First-principles data

At the Stillinger-Weber (force field) level, tetragonal ordered Hg₀.₅Zn₀.₅Te (P4̄m2, no. 115) shows a G_VRH of 16.64 GPa, a Hill Young's modulus EH of 44.67 GPa, a c11 of 75.87 GPa, a c12 of 30.48 GPa, a c13 of 37.06 GPa and a c33 of 63.31 GPa.
At the PET-OMat-S (machine-learned potential) level, monoclinic Sn₆Pb₂SSe₅Te₂ (Pm, no. 6) shows a G_VRH of 10.32 GPa, a Hill Young's modulus EH of 26.25 GPa, a Voigt-Reuss-Hill Poisson ratio ν_VRH of 0.272, a longitudinal wave speed cL in a polycrystal of 2.293 km s⁻¹, a transverse sound velocity vt of the polycrystalline aggregate of 1.284 km s⁻¹ and a θD from the mean sound velocity of 137.0 K.
According to MEAM (force field), osbornite (titanium nitride) has a G_VRH of 192.5 GPa, a Hill Young's modulus EH of 475.4 GPa, a c11 of 616.4 GPa, a c12 of 140.7 GPa and a c44 of 167.0 GPa. As measured, TiN (Fm-3m) has a shear modulus of 173 GPa (Brillouin scattering), a Young's modulus of 440 GPa, a C11 of 625 GPa (cubic), a C12 of 171 GPa (cubic) and a C44 of 163 GPa (cubic).
According to GFN1-xTB (tight binding), HfSi5C6 (P3m1) (remark: doubtful: the cell is unstable against strain in DFT) has a G_VRH of 41.10 GPa, a Hill Young's modulus EH of 114.4 GPa, a c11 of 342.6 GPa, a c12 of 110.1 GPa, a c13 of 80.86 GPa and a c33 of 357.8 GPa.
According to CHGNet 0.3.0 (machine-learned potential), MoC (Fm-3m) (on the lattice of VC) has a G_VRH of 34.92 GPa, a Hill Young's modulus EH of 102.8 GPa, a c11 of 760.7 GPa, a c12 of 537.4 GPa, a c44 of 11.66 GPa and a Voigt-Reuss-Hill Poisson ratio ν_VRH of 0.472. Experimentally, unstrained MoC (hexagonal) has a Poisson's ratio of 0.204.
According to SevenNet-l3i5 (machine-learned potential), trigonal MgCdZnO₃ (P3̄m1, no. 164) (ordered P3̄m1 structure with 33% unlike-atom pairs) has a G_VRH of 56.80 GPa, a Hill Young's modulus EH of 151.2 GPa, a highest phonon frequency at q = 0 for the cell used in the calculation of 543.2 cm⁻¹ and a ΔE relative to the P3m1 configuration of -0.429 meV/atom.
At the PBEsol level, BN (Fm-3m) shows a G_VRH of 342.6 GPa, a Hill Young's modulus EH of 800.1 GPa, a c11 of 577.3 GPa, a c12 of 313.1 GPa and a c44 of 634.7 GPa. When BN (zincblende, F-43m) is measured, the shear modulus is 410 GPa (ceramic, resonance ultrasound spectroscopy with micromechanics correction). When BN (α, P63/mmc) is measured, the Young's modulus is 84.83 GPa (ceramic, 298 K, hot-pressed, parallel to pressing direction).
At the r2SCAN level, tetragonal tantalum phosphide (TaP) (I4₁md, no. 109) shows a G_VRH of 123.4 GPa, a Hill Young's modulus EH of 310.6 GPa, a relative energy E_rel vs. the WC-type polymorph of -1.62 meV/atom, a Voigt-Reuss-Hill Poisson ratio ν_VRH of 0.259, a longitudinal wave speed cL in a polycrystal of 5.826 km s⁻¹ and a transverse sound velocity vt of the polycrystalline aggregate of 3.324 km s⁻¹.